At the HSE06 level, InTi2N (space group R-3m) (on the lattice of Hf2InN) shows a theoretical VBM–CBM gap of 0.00 eV. Experimentally, unstrained InTi2N (Cr2AlC type, P63/mmc) has a band gap of 0 eV (a metal, no gap).

At the PBEsol level, NaGeNO (space group Pmmn) (remark: doubtful) shows a reciprocal of the direction-averaged inverse hole effective mass of 0.660 m_0.

According to PBEsol, Fr5HBr4 (space group I4/m) has a cell volume per atom of 46.5 Å³/atom.

At the HSE06+D3(BJ) level, TaSe2 (space group R-3m) shows a cell volume per atom of 20.7 Å³/atom. When TaSe2 (P63/mmc) is measured, the volume is 21.67 Å³/atom (diffraction).